DFT results

| compound | space group | method | mean atomic volume [Å³/atom] | experimental value |
|---|---|---|---|---|
| ordered In0.4Al0.6P | R3m | PBEsol | 22.4 | - |
| K4Cu2SbBi | Amm2 | PBEsol | 32.2 | - |
| B-V2O5 | C2/c | PBEsol | 10.2 | V2O5 (Pmmn): volume 12.65 Å³/atom (diffraction) |
| D022 WNi3 | - | MEAM (force field) | 11.8 | - |